Compound & Symmetry & System & Functional & Remark & Result & experiment \\
\hline
rutile ZnF2 & P42/mnm & - & HSE06+D3 & - & bulk modulus B0 115 GPa & bulk modulus = 105.2 GPa (adiabatic) \\
green phase CuDy2BaO5 & - & - & LDA & - & high-frequency relative permittivity 8.79 & - \\
szomolnokite (FeSO4·H2O) & C2/c & - & PBE+D3 & D3 may have made this false & lattice constant a 6.941 Å; lattice parameter b 7.711 Å; c-axis lattice parameter 7.636 Å; angle β between lattice vectors a and c 116.05 deg & a = 7.086, b = 7.554, c = 7.78 Å (monoclinic kieserite type (alpha), single crystal, 293 K, C2/c setting, single-crystal XRD, on the paper's own axes) \\
W18O49 & P2/m & - & B3LYP & - & lattice constant a 14.137 Å; lattice parameter b 3.796 Å; c-axis lattice parameter 17.833 Å; angle β between lattice vectors a and c 110.57 deg & a = 18.329, b = 3.784, c = 14.037 Å (polycrystal, powder X-ray diffraction, on the paper's own axes) \\
cubic CaRbF3 & - & - & r²SCAN & - & calculated band-gap energy 7.45 eV & band gap = 10.8 eV (perovskite, impurity luminescence excitation spectrum) \\
Mg2EuSb2 & P-3m1 & - & HSE06+D3 & - & calculated band-gap energy 0.97 eV & - \\
zinc-blende CdSe & - & - & rVV10 & - & ΔHf -0.57 eV atom⁻¹ & CdSe (P63mc): formation enthalpy = -32.6 kcal/mol (300 K) \\
bismuthinite (Bi2S3) & Pnma & on the r2SCAN+rVV10 structure & HISS & - & calculated band-gap energy 2.23 eV & band gap = 1.3 eV (orthorhombic) \\
A15 IrTi3 & Pm-3n & - & LDA & - & lattice constant a 4.908 Å & a = 5.008 Å (A15) \\
delafossite InAgO2 & - & - & B3LYP & - & volume per atom 15.3 Å³/atom & volume = 14.63 Å³/atom (diffraction) \\
TiAu2 & I4/mmm & - & rVV10 & - & volume per atom 17.6 Å³/atom & volume = 16.74 Å³/atom (diffraction) \\
cubic SiB6 & - & - & rVV10 & - & lattice constant a 4.145 Å & a = 4.13 Å (diffraction) \\
Ba6SbB3S12 & P21/c & - & HSE06+D3 & - & calculated band-gap energy 3.28 eV & - \\
B2 RhHo & - & - & HSEsol & 4f moments left out & spin contribution to the Rh magnetic moment 0.00 μB & - \\
ZnCs2Ge3Se8 & P212121 & - & GGA-PBEsol & - & volume per atom 29.8 Å³/atom & volume = 30.14 Å³/atom (293 K, diffraction) \\
ZrCuRbSe3 & Cmcm & geometry from r2SCAN plus rVV10 nonlocal correlation & DD-r2SCANH with spin-orbit coupling & - & calculated Eg^dir 1.06 eV & band gap = 0.95 eV (diffuse reflectance) \\